How well do first-principles methods describe (C4H4N2)(C2I2F4) (P-1)?

Volume
- calculated, SevenNet-0+D3(BJ) (machine-learned potential): 13.93 Å³/atom
- calculated, HSE06+D3: 15.2 Å³/atom
- calculated, r2SCAN+D3(BJ): 14.52 Å³/atom
- calculated, r2SCAN+rVV10: 14.1 Å³/atom
- calculated, rVV10: 14.35 Å³/atom
- experiment: 15.10 Å³/atom (180 K, diffraction)